Calculated properties

crystal & space group & theory & remark & result & expt. \\
\hline
SrIr$_2$Sn$_2$ & No. 129 & DFT (r2SCAN) & - & ω$_p$ 3.60 eV; square root of the mean-square Fermi velocity 4.94 ×10⁵ m/s; bulk resistivity × electron mean free path 19.9 ×10⁻¹⁶ Ω m²; minimum unscreened plasma frequency 1.98 eV; maximum plasma energy ħω_p 4.18 eV; product of bulk resistivity and mean free path (ρ$_{0λ}$) along the optimal axis 14.8 ×10⁻¹⁶ Ω m² & - \\
YbIrSb & No. 62 & DFT (r2SCAN) & - & incompressibility K 115 GPa & - \\
Sc$_3$ZnN & No. 167 & DFT (r2SCAN) & - & ω$_p$ 0.70 eV; square root of the mean-square Fermi velocity 1.96 ×10⁵ m/s; bulk resistivity × electron mean free path 208 ×10⁻¹⁶ Ω m² & - \\
Na$_3$GaNp$_3$S$_8$ & No. 166 & DFT (r2SCAN) & - & current spin polarisation P 100 % & - \\
MgHfNi2 & P4/mmm & DFT (r2SCAN) & - & bulk resistivity times mean free path along the axis where the product is largest 9.18 ×10⁻¹⁶ Ω m² & - \\
Cs2CeUSe6 & Fm-3m & r2SCAN+rVV10 & - & cell volume per atom 33.0 Å^3/atom & - \\
Y$_2$PdZn & No. 123 & DFT (r2SCAN) & metallic, and in good metals electrons carry most of the heat & bulk/shear modulus ratio 2.27; speed of longitudinal sound waves 4.38 km s⁻¹; transverse sound velocity 2.31 km s⁻¹; v$_m$ 2.58 km s⁻¹; Θ$_D$ 274 K; minimum lattice thermal conductivity 0.64 W/m-K & - \\
Na$_2$Zr(OH)$_6$ & No. 147 & r2SCAN+rVV10 & - & electron DOS effective mass 6.5 m₀; effective density of states in the conduction band at 300 K 4.2e+20 cm⁻³; energy separation to the next conduction band 0.11 eV; m$_h$ 3.3 m₀; hole DOS mass m$_{dh}$ 8.8 m₀; effective valence band density of states (300 K) 6.5e+20 cm⁻³ & - \\
C$_{24}$H$_{34}$Cl$_4$N$_2$O$_4$Ti & No. 2 & r2SCAN+rVV10 shifted to the HSE06 gap & - & direct absorption onset at α = 1 μm⁻¹ 2.88 eV; theoretical absorption threshold measured from the band-gap energy 0.11 eV; direct absorption onset at α = 10 μm⁻¹ 2.89 eV; direct absorption coefficient at 589 nm 0.00 per μm; limiting efficiency of a 0.5-micrometre-thick solar cell based on the direct absorption spectrum 5.7 % & - \\
KNa$_2$BO$_3$ & No. 59 & DFT (r2SCAN) & - & cell volume per atom 13.2 Å^3/atom & volume = 13.45 Å³/atom (diffraction) \\
rock-salt PbSe & Fm-3m & r2SCAN+rVV10 & - & shear modulus G 30.5 GPa; Young's modulus of elasticity 77.2 GPa; Poisson's ratio σ 0.26; volumetric mass density 8.21 g/cm³; incompressibility K 54.4 GPa; universal elastic anisotropy (A$_U$) 2.2 & shear modulus = 25.3 GPa (300 K, ultrasonic pulse-echo), Young's modulus = 65.2 GPa (300 K, from measured sound speeds, ultrasonic pulse-echo), Poisson's ratio = 0.29 (300 K, from measured sound speeds, ultrasonic pulse-echo), density = 8.1 g/cm³ (clausthalite, 288 K), bulk modulus = 48.5 GPa \\
Sc$_5$Te$_8$ & No. 12 & r2SCAN+rVV10 & - & elastic modulus c$_{46}$ -4.4 GPa & - \\
ScIrAu$_2$ & No. 123 & DFT (r2SCAN) & - & E$_f$ -0.61 eV atom⁻¹ & - \\
Cu$_2$CoCrO$_4$ & No. 164 & r2SCAN+U shifted to the HSE06 gap & - & theoretical absorption threshold measured from the band-gap energy 0.53 eV; direct absorption onset at α = 10 μm⁻¹ 3.12 eV; direct absorption coefficient at 589 nm 0.00 per μm; limiting efficiency of a 0.5-micrometre-thick solar cell based on the direct absorption spectrum 4.1 % & - \\
Hf$_2$Ni$_2$Sn & No. 136 & DFT (r2SCAN) & - & reflectivity (450 nm) 52 %; reflectivity (550 nm) 54 %; reflectivity (633 nm) 56 %; reflectivity (650 nm) 56 % & - \\
Cs2BaAs2O6 & C2/m & DFT (r2SCAN) & - & closest As–O contact distance 1.69 Å; closest Ba–O contact distance 2.65 Å; closest Cs–O contact distance 3.19 Å & - \\